First-principles data

1. TaNbAl2 in Fm-3m: PET-OMat-S (machine-learned potential) mean atomic volume 17 Å³/atom
2. cubic boron monoarsenide in F-43m, uniaxially strained by +2.4% along [001]: GW (G0W0@PBE) calculated minimum direct energy gap 3.944 eV; vs experimental value: unstrained BAs (zinc blende, F-43m): smallest direct gap = 4.12 eV (300 K, spectroscopic ellipsometry)
3. Cd4TeSe3 in Cm: DFT-PBEsol bulk modulus K 49 GPa
4. LiPGeO4 in I-4: DFT-PBEsol (remark: doubtful) hole conductivity effective mass (directional harmonic mean) 2.706 m_0